First-principles data

Q: What does PBEsol give for rhombohedral ordered Ba0.5Ca0.5CO3 [R-3m]?
A: The effective mass of electrons is 0.76 m0.

Task: estimate the PBEsol result for wurtzite indium nitride.
Answer: G_VRH 53.98 GPa, E_Hill 143.0 GPa, c11 214.9 GPa, c12 107.1 GPa, c13 88.86 GPa and c33 222.6 GPa
Experimentally, it has a C12 of 104 GPa (wurtzite, 300 K). Experimentally, InN (P63mc) has a C11 of 225 GPa (film, grazing-incidence inelastic x-ray scattering), a C13 of 108 GPa (film, grazing-incidence inelastic x-ray scattering) and a C33 of 265 GPa (film, grazing-incidence inelastic x-ray scattering).

Task: estimate the PBE result for CoNi3Si8 [Pm-3m] (+4.5% shear strain between [001] and [110]).
Answer: nearest-neighbor distance averaged over all atoms 2.316 Å, shortest bond length from Co to its first coordination sphere 2.299 Å and maximum distance from Co to its first-shell neighbors 2.349 Å

Task: estimate the revPBE result for trigonal HfMoC [P3m1].
Answer: cell volume per atom 14.4 Å^3/atom

Q: What does PET-OMat-S (machine-learned potential) give for monoclinic ordered TiNiGe0.5Si0.5 [P2_1/m] (under biaxial strain of -1% in the (010) plane)?
A: The energy relative to the unstrained structure is 1.842 meV per atom and the average in-plane stress (tensile positive) is -2.119 GPa.

Q: What does PBE+D3 give for rhombohedral diphosphorus triselenide [R-3m]?
A: The G_VRH is 24.94 GPa, the E_Hill is 61.53 GPa, the c11 is 127.0 GPa, the c12 is 27.67 GPa, the c13 is 17.80 GPa and the c33 is 34.46 GPa.

Task: estimate the GFN1-xTB (tight binding) result for trigonal NbMoS3Se [P3m1].
Answer: cell volume per atom 17.3 Å^3/atom

Q: What does rSCAN give for Sr2PbTiO6 [I4/m] (remark: doubtful: it includes the strain energy of another functional's geometry)?
A: The relative total energy (P4/mmm phase taken as zero) is -74.64 meV per atom.

Q: What does PBEsol give for trigonal Ru2PtNi [P3m1] (under biaxial strain of -1% in the (0001) plane) (remark: doubtful: the average over energy may be far from the value at the Fermi level itself, and can even change the other way)?
A: The near-Fermi-level density of states (DOS, window half-width ≈ 0.2 eV) is 1.314 states/eV per atom.

Q: What does PET-OMat-S (machine-learned potential) give for rhombohedral FePt2Ni4 [R-3m] (under biaxial strain of -1.6% in the (0001) plane)?
A: The cell volume per atom is 12.2 Å^3/atom.

Task: estimate the PBE result for LiAgB2Si2 [P-3m1].
Answer: ΔHf 0.15 eV/atom

Task: estimate the PBE result for hexagonal cadmium telluride [P6_422].
Answer: theoretical density 6.174 g/cm3, nearest-neighbor distance averaged over all atoms 2.896 Å, cell length a 4.619 Å, unit-cell edge length c 10.48 Å and mean Cd-site bond distance (CN = 4) 2.896 Å
Measurements on CdTe (F-43m) find a density of 5.86 g/cm³ (300 K).

Task: estimate the PBE result for orthorhombic HfTa3O8 [Pmmm] (uniaxial strain ∥ [010]: -4.5%, transverse dimensions constant).
Answer: near-Fermi-level density of states (DOS, window half-width ≈ 0.4 eV) 0.377 states/eV per atom

Task: estimate the PBE+U result for rhodochrosite (MnCO3) [R-3c] (no spin) (remark: doubtful: it includes the strain energy of another functional's geometry).
Answer: total energy relative to the ferromagnetically initialized calculation 4199 meV per Mn atom

Task: estimate the PBE result for tetragonal ordered Sn0.5Si0.5O2 [I-4].
Answer: ΔHf -1.91 eV/atom

Q: What does rev-vdW-DF2 give for hexagonal PbCdSSe [P-6m2]?
A: The cell length a is 4.786 Å, the unit-cell edge length c is 13.35 Å, the theoretical density is 5.399 g/cm3 and the nearest-neighbor distance averaged over all atoms is 2.680 Å.

Q: What does r2SCAN give for monoclinic Co3NiSi8 [C2/m] (uniaxial strain ∥ [010]: +1%, transverse dimensions constant)?
A: The nearest-neighbor distance averaged over all atoms is 2.298 Å, the shortest bond length from Co to its first coordination sphere is 2.289 Å and the maximum distance from Co to its first-shell neighbors is 2.318 Å.

Task: estimate the PBE result for tetragonal zirconia.
Answer: B0 167 GPa
Experiment gives ZrO2 (phase not stated) a bulk modulus of 212 GPa.

Q: What does Stillinger-Weber (force field) give for a sheet of WMoS4 (+1.6% uniaxial strain along a shortest lattice vector) (remark: without LO-TO splitting)?
A: The ω_max(Γ) is 499 1/cm.

Task: estimate the PET-OMat-S (machine-learned potential) result for rhombohedral Co3Pd [R-3m].
Answer: B0 185 GPa

Task: estimate the PBEsol result for 6H-silicon carbide (biaxially strained by +1.6% in the (0001) plane, cell otherwise fixed) (remark: doubtful: the result may have an error that comes from the set-up or the analysis).
Answer: mh* (harmonic average over directions) 0.493 m0
As measured, SiC (6H, P63mc) has a hole mass of 1 m_e (p-type, Hall measurements).

Task: estimate the PBEsol result for trigonal In4GaAlAs6 [P3m1].
Answer: cell volume per atom 26.3 Å^3/atom

Task: estimate the r2SCAN+rVV10 result for Ge4Se3Te [Pm].
Answer: ΔHf -0.15 eV/atom

Q: What does PBEsol give for tetragonal Ti3Pd5 [P4/mmm]?
A: The near-Fermi-level density of states (DOS, window half-width ≈ 0.2 eV) is 0.670 states/eV per atom.